Computed values

GaInN2 (No. 115), shear strain of +5.4% between the [110] and [001] directions | DFT (PBEsol) (remark: without LO-TO splitting) | highest phonon wavenumber at q = 0 (without LO–TO splitting): 613 1/cm
GaFeBi2O6 (No. 146) | MACE-MPA-0 (machine-learned potential) (remark: without LO-TO splitting) | highest phonon wavenumber at q = 0 (without LO–TO splitting): 598 1/cm
Cs2PdC2 (P-3m1), at 0.5 GPa | DFT (PBE) (remark: without LO-TO splitting) | highest phonon wavenumber at q = 0 (without LO–TO splitting): 1822 1/cm; vs experiment: Cs2PdC2 (P-3m1) at ambient pressure: highest zone-centre phonon = 1841 cm⁻¹ (powder, Raman)
SnSi2Ge3 (Imm2), -1% uniaxial strain along [001] | SevenNet-0 (machine-learned potential) (remark: without LO-TO splitting) | highest phonon wavenumber at q = 0 (without LO–TO splitting): 336 1/cm
SiGe (P21/m), +2% biaxial strain in the (001) plane | MACE-MPA-0 (machine-learned potential) (remark: without LO-TO splitting) | highest phonon wavenumber at q = 0 (without LO–TO splitting): 399 1/cm; vs experiment: Si0.5Ge0.5 (diamond-type random alloy, Fd-3m): highest zone-centre phonon = 490 cm⁻¹ (film, 300 K, Raman scattering)
LaLi3PSb (No. 156), fixed Li3LaPAs cell | DFT (PBE) (remark: without LO-TO splitting) | highest phonon wavenumber at q = 0 (without LO–TO splitting): 467 1/cm
AlIn2As3 (No. 119), uniaxially strained by -2% along [110] | DFT (r2SCAN) (remark: without LO-TO splitting) | highest phonon wavenumber at q = 0 (without LO–TO splitting): 354 1/cm
LuOBiS2 (No. 129), fixed LaOBiS2 cell | PBE+D3(BJ) (remark: without LO-TO splitting) | highest phonon wavenumber at q = 0 (without LO–TO splitting): 474 1/cm
MgGeN2 (No. 160), +1.6% isotropic strain within the (0001) plane | DFT (r2SCAN) (remark: without LO-TO splitting) | highest phonon wavenumber at q = 0 (without LO–TO splitting): 822 1/cm
GaP (R-3m) | DFT (PBE) (remark: without LO-TO splitting) | highest phonon wavenumber at q = 0 (without LO–TO splitting): 445 1/cm; vs experiment: GaP (F-43m): highest zone-centre phonon = 364.8 cm⁻¹ (far-infrared ellipsometry)
Ga3AlP4 (No. 215), +1.5% isotropic strain within the (001) plane | DFT (PBEsol) (remark: without LO-TO splitting) | highest phonon wavenumber at q = 0 (without LO–TO splitting): 422 1/cm
Ge5Si3 (No. 156) | DFT (PBE) (remark: without LO-TO splitting) | highest phonon wavenumber at q = 0 (without LO–TO splitting): 391 1/cm
RbC8 (No. 191) | PET-MAD-S 1.6 (machine-learned potential) (remark: without LO-TO splitting) | highest phonon wavenumber at q = 0 (without LO–TO splitting): 1104 1/cm; vs experiment: RbC8 (Fddd): highest zone-centre phonon = 1490 cm⁻¹ (4 K, Raman)
NiCo3Fe4 (No. 123) | EAM (force field) (remark: without LO-TO splitting) | highest phonon wavenumber at q = 0 (without LO–TO splitting): 318 1/cm
VTaS5 (No. 107) | PET-MAD-S 1.6 (machine-learned potential) (remark: without LO-TO splitting) | highest phonon wavenumber at q = 0 (without LO–TO splitting): 467 1/cm
PdPtCo (No. 156) | PET-OMat-S (machine-learned potential) (remark: without LO-TO splitting) | highest phonon wavenumber at q = 0 (without LO–TO splitting): 242 1/cm